PBEsol gives Fe3PtNi4 (space group R-3m) (+2.25% biaxial strain in the (0001) plane) a theoretical band gap of 0.00 eV.
PBEsol predicts that RbNbNCl (space group P-6m2) has a theoretical band gap of 0.00 eV.
LDA gives CoFe2O4 (cobalt ferrite) (space group Fd-3m) (at a pressure of 5 GPa) a theoretical band gap of 0.00 eV.
PBEsol gives ordered Ge0.0625Si0.9375 (space group Amm2) (biaxially strained by -2.4% in the (010) plane, cell otherwise fixed) (remark: doubtful: the gap is so narrow that the bands may be crossed or inverted) a theoretical band gap of 0.12 eV.
r²SCAN predicts that CdSnO3 (cadmium metastannate) (space group R32) has a theoretical band gap of 1.18 eV. Experimentally, CdSnO3 (Pnma) has an optical gap of 3.0 eV (at an unstated temperature).
HSE06 gives Ge2Sc2Se5 (space group P-3m1) a theoretical band gap of 1.19 eV.
PBE gives LuTaO4 (space group P2/c) (+3% biaxial strain in the (001) plane, other dimensions held) a theoretical band gap of 4.21 eV.
GLLB-SC gives normal spinel magnesium orthostannate a theoretical band gap of 4.26 eV.
r²SCAN gives HfTaCSi (space group R3m) a theoretical band gap of 0.00 eV.
WC gives LaAgV2O6 (space group P4/mmm) a theoretical band gap of 0.00 eV.
PBE gives a two-dimensional structure of NiFI a theoretical band gap of 0.00 eV.
PBE gives ordered Zr0.75Hf0.25O2 (space group I-42m) (constrained to the Zr3GeO8 lattice) a theoretical band gap of 4.23 eV.
HSE06 predicts that Cu2InGaO4 (space group P-3m1) (+2.4% biaxial strain in the (0001) plane, other dimensions held) has a theoretical band gap of 1.48 eV.
WC predicts that InGaBAs3 (space group P3m1) has a theoretical band gap of 0.00 eV.
PBE gives AlGa2N2As (space group I-4m2) a theoretical band gap of 0.00 eV.
HSE06 predicts that Cd3S2Se (space group P3m1) (at 3 GPa) has a theoretical band gap of 1.55 eV.
PBE gives In7AlN7As (space group Pm) a theoretical band gap of 0.00 eV.
PBE0 predicts that half-Heusler ScPtSb (space group F-43m) has a theoretical band gap of 1.67 eV.
r²SCAN+rVV10 predicts that CdHgPCl (space group Pmm2) (under biaxial strain of +1.2% in the (010) plane) has a theoretical band gap of 1.23 eV.
PBEsol+SOC gives Sn3SiGe4 (space group P3m1) (-3.6% biaxial strain in the (11-20) plane) a theoretical band gap of 0.00 eV.
HSE06 predicts that InAl2P3 (space group P3m1) has a theoretical band gap of 1.96 eV.
HSEsol predicts that cubic indium(III) nitride (under biaxial strain of -4.5% in the (001) plane) has a theoretical band gap of 0.30 eV. In experiments on unstrained InN (zincblende, F-43m), the band gap is 0.61 eV (direct).
PBE predicts that BaAlGe (space group P-6m2) (+0.75% biaxial strain in the (0001) plane) has a theoretical band gap of 0.00 eV. As measured, unstrained BaAlGe (P-6m2) has a band gap of 0 eV (a metal, no gap).
LDA gives ZrVSe4 (space group Pc) (under biaxial strain of -3.6% in the (001) plane) a theoretical band gap of 0.00 eV.
PBE+D3(BJ) gives SnSSe (space group C2/m) (uniaxial strain ∥ [010]: +1%) a theoretical band gap of 0.62 eV. Experimentally, SnSSe (alloy, P-3m1) has a band gap of 1.59 eV (nanostructure, diffuse reflectance).
PBEsol predicts that NbMoN2 (space group P-3m1) (under biaxial strain of +2% in the (10-10) plane) has a theoretical band gap of 0.00 eV.
SCAN gives CoNiPAs (space group Pmm2) (at a pressure of 16 GPa) a theoretical band gap of 0.00 eV.
PBEsol0 predicts that CsGeBr3 (cesium germanium tribromide) (space group Pm-3m) (constrained to the CsSnBr3 lattice) has a theoretical band gap of 2.63 eV.
PBEsol predicts that V4WCN4 (space group P3m1) (on the lattice of Nb4WCN4) has a theoretical band gap of 0.00 eV.
optB86b-vdW predicts that Ge2BiGaTe5 (space group P3m1) (ordering with P3m1 symmetry, 20% of pairs unlike) has a theoretical band gap of 0.00 eV.
LDA gives zinc-blende mercuric selenide (space group F-43m) a theoretical band gap of 0.00 eV. In experiments on HgSe (F-43m), the band gap is 0.0 eV (zero-gap material).
HSE06 gives SnO2 (stannic oxide) (space group P3_221) (constrained to the TiO2 lattice) a theoretical band gap of 3.50 eV. In experiments on unstrained SnO2 (phase not stated), the band gap is 3.6 eV (macroscopic bulk).